Simulation summary

A neutral vacancy on the B sublattice in AlB2-type yttrium diboride (P6/mmm, no. 191) (Y-rich limit, 24-atom supercell) was studied in GGA-PBE, where its formation enthalpy equals 1.2 eV.
Within HSEsol, N substituting for O in alpha-quartz SiO2 (P3221) (16.7% N) is found to have a calculated width of the largest electronic gap close to E$_F$ of 3.685 eV, a calculated energy gap between occupied and unoccupied states of 2.649 eV, a total spin magnetic moment of the cell of 1 Bohr magnetons and a maximum local spin moment of 0.581 Bohr magnetons. Experimentally, undoped SiO2 (quartz, P3121) has a band gap of 9.0 eV (approximate).
Within LDA, ordered Ta$_{0.5}$Nb$_{0.5}$C (P-6m2, no. 187) is found to have an electronic DOS in a window of about ±0.4 eV centered on the Fermi energy of 0.387 states/eV per atom.
Within LDA, ordered ZnSe$_{0.5}$Te$_{0.5}$ (P3m1, no. 156) (remark: without LO-TO splitting) is found to have a highest optical phonon frequency at Γ of 221 1/cm.
A neutral vacancy on the Al sublattice (10-fold site) in BaFe$_2$Al$_9$ (P6/mmm, no. 191) (24-atom supercell, referenced to the pure elements) was studied in PET-OMat-S (machine-learned potential), where its formation enthalpy equals 1.9 eV.
A neutral Si vacancy (site 3 of 5) in SnCSi14 (P-42m) (32-atom cell) was studied in GGA-PBEsol, where its average outward displacement of the defect's nearest neighbors equals -0.352 Å and its maximum host-atom displacement Δr$_{max}$ equals 0.628 Å.
A neutral vacancy on the Hf sublattice in beta-hafnium nitride chloride (+1.6% biaxial epitaxial strain on (0001) (ordered-phase indexing), 24-atom simulation cell, elemental phases as reference) was studied in PBE+D3(BJ), where its formation enthalpy equals 11.9 eV.
Within GFN1-xTB (tight binding), a neutral H interstitial in Ge3C (P3m1) (36-atom cell) is found to have an electronic DOS in a window of about ±0.4 eV centered on the Fermi energy of 0.143 states/eV per atom.
Within HSE06, S incorporated on the Br sublattice in a sheet of gold monobromide (AuBr) (1/18 substitution) is found to have a valence band maximum below the vacuum level of 5.7 eV.
A neutral vacancy on the Mo sublattice in TaMoSSe$_3$ (P3m1, no. 156) (24-atom supercell, referenced to the pure elements) was studied in LDA (remark: doubtful: it includes the strain energy of another functional's geometry), where its formation enthalpy equals 5.8 eV.
ilmenite-type magnesium metastannate(0001) surface (9.3 Å slab) was studied in LDA, where its average nearest-neighbour interatomic distance equals 1.974 Å, its film thickness (nucleus to nucleus) equals 7.547 Å and its minimum interatomic distance equals 1.883 Å.
A sheet of orthorhombic germanium monosulfide (Pnma, no. 62) (3-layer-thick film) was studied in LDA, where its E$_{vac}$ − E$_{CBM}$ equals 3.9 eV. Experiment gives GeS (Pnma) an electron affinity of 4.11 eV (photoemission ionisation energy minus band gap).